First-principles data

PET-OMat-S (machine-learned potential) gives the Fe-Pt-Ni compound Fe₂PtNi₅ [Pmmm] (-1% equibiaxial strain in (001)) a volume per atom of 12 Å^3/atom. GGA-PBEsol predicts that GeSi5N8 [I-4] (+0.8% biaxial strain in the (001) plane) (remark: doubtful) has a hole effective mass (harmonic mean over directions) of 1.305 m₀. GGA-PBEsol predicts that GeCSe₄ [C2/m] has a volume per atom of 26 Å^3/atom. GGA-PBEsol gives Fe3Sn [Fm-3m] (no spin) (remark: doubtful) a density of states within about 0.4 eV of the Fermi energy of 2.484 states/eV per atom. PET-MAD-S 1.6 (machine-learned potential) gives NaBCl₄ [Cmcm] a Voigt–Reuss–Hill shear modulus of 4.47 GPa, a VRH Young's modulus of 11.90 GPa, an isotropic Poisson ratio (VRH) of 0.332, a longitudinal sound speed in the polycrystalline material of 2.955 km/s, a shear sound speed (polycrystalline) of 1.483 km/s and a Debye temperature Θ_D from the average sound velocity of 171.9 K. MACE-MPA-0 (machine-learned potential) gives NaAgHgO₂ (sodium silver mercury oxide) [I4mm] (P = 2.5 GPa) a volume per atom of 16 Å^3/atom. r²SCAN gives AuCuSnBi [P3m1] (+2% biaxial strain in the (11-20) plane) a theoretical VBM–CBM gap of 0.0 eV. In the lab, unstrained Fe0.5Ni0.5 (alloy, Fm-3m) shows a saturation moment per atom of 1.65 μB (magnetisation). DFT-LDA predicts that the Ni-Fe compound NiFe [Pmmn] (+1% equibiaxial strain in (001)) has a net magnetic moment μ of 1.6 Bohr magnetons per atom. r²SCAN+rVV10 predicts that PbSrSn2O6 [P-6m2] has a theoretical VBM–CBM gap of 3.0 eV. GW (G0W0 from PBEsol) predicts that KBiHf₂O₆ (potassium bismuth hafnium oxide) [Amm2] has a theoretical VBM–CBM gap of 4.9 eV. DFT-LDA gives GeSiN2O [P1] (P1 order with 52% unlike pairs) a formation energy per atom of -1.4 eV/atom. SCAN predicts that InGa2PBi2 [P3m1] has a density of states within about 0.2 eV of the Fermi energy of 0.155 states/eV per atom. As measured, unstrained ZnAl2Se4 (I-4) has a band gap of 3.52 eV (13 K, optical energy gap). HSE06@PBE predicts that ZnAl2Se4 [I-4] (-3% uniaxial strain along [001]) has a theoretical smallest direct gap of 2.973 eV. GGA-PBE gives sylvanite (AgAuTe₄) a formation energy per atom of -0.1 eV/atom. r²SCAN predicts that SnGeSiO6 [Cc] has a theoretical smallest direct gap of 3.475 eV. SevenNet-0 (machine-learned potential) gives Mn₂SnTiO₆ (manganese tin titanium oxide) [R3] (remark: without LO-TO splitting) a top zone-centre optical mode of 596 1/cm. PBE+D3(BJ) predicts that SnPbGe₂ (tin lead germanide) [P-4m2] (+0.75% uniaxial strain parallel to [100]) has a density of states within about 0.2 eV of the Fermi energy of 0.134 states/eV per atom. GGA-PBE gives Li₁₆Sb₂N₈O [R-3] (P = 6 GPa) a hole effective mass (harmonic mean over directions) of 0.837 m₀. DFT-LDA predicts that CaPbZr₂O₆ (calcium lead zirconium oxide) [Pmm2] (remark: doubtful: it includes the strain energy of another functional's geometry) has a formation energy per atom of -3.2 eV/atom. GGA-PBE predicts that a sheet of WMoSe4 has an average in-plane Young's modulus of the sheet of 109.3 N/m. GGA-PBE predicts that CaMnAsBi [I4/mmm] (+1.5% equibiaxial strain in (001)) has a net magnetic moment μ of 0.0 Bohr magnetons per atom. rev-vdW-DF2 predicts that ZrPbNAs [P3m1] (P = 2 GPa) has a density of states within about 0.2 eV of the Fermi energy of 0.405 states/eV per atom and an avg. Fermi velocity v_F of 7.094 10⁵ m/s. TPSS predicts that a 2D sheet of GaSbSeTe₂ (remark: doubtful) has a conduction band minimum below the vacuum level of 4.4 eV. GGA-PBEsol predicts that Bi₂SbTe₃ [P-3m1] has a B_0 of 50 GPa.